First-principles data

r2SCAN predicts that tetragonal Ti7Sn (I4/mmm) (remark: doubtful) has a bulk elastic modulus of 108 GPa.

r2SCAN predicts that tetragonal MoCo2Cu (I4/mmm) has an average volume per atom of 12 A^3/atom.

PET-OMAD-S (machine-learned potential) gives LaYSbAs (R3m) an elastic modulus C44 of 52.13 GPa, a Poisson's ratio (Voigt–Reuss–Hill average) of 0.283, a polycrystalline longitudinal elastic wave velocity vl of 4.122 km s⁻¹, a transverse wave speed cT in a polycrystalline solid of 2.266 km s⁻¹ and a θD^el of 245.5 K.

PET-MAD-S 1.6 (machine-learned potential) gives orthorhombic InAl4P2As3 (Imm2) (remark: without LO-TO splitting) a highest optical phonon frequency at Γ of 423 cm⁻¹.

PBEsol gives BeHgZn2Te4 (R3m) an elastic modulus C13 of 30.90 GPa, an elastic modulus C33 of 97.75 GPa, an elastic modulus C44 of 19.54 GPa, a Poisson's ratio (Voigt–Reuss–Hill average) of 0.305, a polycrystalline longitudinal elastic wave velocity vl of 3.537 km s⁻¹ and a transverse wave speed cT in a polycrystalline solid of 1.874 km s⁻¹.

HSE06+BSE predicts that monoclinic BaCa5O6 (C2/m) has a refractive index n at 589 nm with electron-hole interaction of 2.008.

HSE06+BSE predicts that triclinic SeO2 (P1) has a binding energy Eb of the lowest-energy direct exciton of 0.988 eV, an energy of the lowest optically active exciton of 3.800 eV and a refractive index n at 589 nm with electron-hole interaction of 2.167. Experiment gives SeO2 (P42/mbc) a refractive index of 1.76 (at 589 nm).

evGW0@r2SCAN gives monoclinic Sn2HfF8 (C2/m) (biaxially strained by +0.75% in the (001) plane) a calculated E_gap of 6.8 eV.

HSE06 predicts that SiGeO4 (I-4) (+3.6% shear strain between [100] and [001]) has a mean NN distance of 1.636 angstrom, a d_min(Ge–first shell) of 1.728 angstrom and a first-shell Ge bond distance (max.) of 1.730 angstrom.

WC predicts that tetragonal Nb3Si2 (P4/mbm) (biaxially strained by -0.8% in the (100) plane) has an electronic density of states near the Fermi level (within about 0.2 eV) of 0.696 states/eV per atom.

GLLB-SC predicts that monoclinic Rb4Te3Se (Pm) (biaxially strained by -3% in the (001) plane) has a direction-averaged hole mass mh (harmonic mean) of 0.760 m_0.

HSE06+BSE predicts that monoclinic Ga5N3As2 (C2) has a median optical transition energy of 5.031 eV.

SCAN predicts that δ-WN (P-6m2) has an electronic density of states near the Fermi level (within about 0.2 eV) of 0.504 states/eV per atom and an avg. Fermi velocity vF of 7.230 10⁵ m/s.

MS2 gives NbSi2C3 (P3m1) (remark: doubtful: it includes the strain energy of another functional's geometry) a formation enthalpy of 0.0 eV atom⁻¹.

WC predicts that tetragonal ZrNi2P2 (I4/mmm) has an electronic density of states near the Fermi level (within about 0.2 eV) of 0.378 states/eV per atom.

mBJ gives MgZnNa4Si2Se8 (Amm2) (at 3 GPa) a calculated lowest direct bandgap of 2.790 eV.

r2SCAN predicts that beta-BaHfP2O8 has an a of 5.249 angstrom, a mass density of 4.700 g/cm^3 and a mean NN distance of 1.685 angstrom.

RPA@r2SCAN gives trigonal AgAuNiSn (P3m1) (remark: doubtful: it includes the strain energy of another functional's geometry) a formation enthalpy of 0.2 eV atom⁻¹.

PET-OMat-S (machine-learned potential) gives tetragonal CsO2 (biaxially strained by -1.2% in the (001) plane) an average volume per atom of 24 A^3/atom. Experiment gives unstrained CsO2 (I4/mmm) a volume of 24.55 Å³/atom (diffraction).

r2SCAN50 predicts that orthorhombic Cs2UO4 (Cmmm) has a calculated lowest direct bandgap of 7.329 eV.

HSE06+D3 predicts that GeH3Cl (Cmc21) (at 4 GPa) has an average volume per atom of 13 A^3/atom.

PBEsol gives orthorhombic KCs3I4 (Cmmm) a θD^el of 100.2 K.

PET-OMat-S (machine-learned potential) gives tetragonal Nb5Cu2 (I4/mmm) a shear modulus (VRH average) of 23.68 GPa, an aggregate Young's modulus Y (VRH) of 67.70 GPa, an elastic modulus C11 of 202.0 GPa, an elastic modulus C12 of 146.3 GPa, an elastic modulus C13 of 123.8 GPa and an elastic modulus C33 of 251.0 GPa.

PBEsol gives Mn3Ir (Pm-3n) (remark: not the ground state) an electronic density of states near the Fermi level (within about 0.2 eV) of 1.318 states/eV per atom, a near-EF spin polarization of 7.05 % and a largest local magnetic moment (spin contribution) of 1.047 μB. In experiments on Mn3Ir (phase not stated), the ordered moment is 2.6 μB (for Mn).

HSE06 gives rhombohedral Hf4Mo (R-3m) a bulk elastic modulus of 125 GPa.

PET-OMat-S (machine-learned potential) gives tetragonal Co3NiCu2 (P4mm) (remark: without LO-TO splitting) a highest optical phonon frequency at Γ of 267 cm⁻¹.

r2SCAN gives In5As2Sb3 (R3m) an electronic density of states near the Fermi level (within about 0.2 eV) of 0.033 states/eV per atom.

PET-MAD-S 1.6 (machine-learned potential) gives Sn2GeC5 (Amm2) a formation enthalpy of 1.1 eV atom⁻¹.

r2SCAN predicts that orthorhombic Sc6AlGaO2 (Fmmm) has an a of 6.566 angstrom, a lattice parameter b of 8.470 angstrom, a unit cell dimension c of 12.20 angstrom, a mass density of 3.900 g/cm^3, a mean NN distance of 2.355 angstrom and a d_min(Ga–first shell) of 3.034 angstrom.

rVV10 predicts that rhombohedral La2SnBr2 (R-3m) has an average volume per atom of 36 A^3/atom.

HSEsol gives tetragonal Ti4NiAg (P4/mmm) a calculated E_gap of 0.0 eV.

AK13 gives C9H5N (P-1) (-0.75% biaxial strain in the (001) plane) a direction-averaged hole mass mh (harmonic mean) of 9.279 m_0.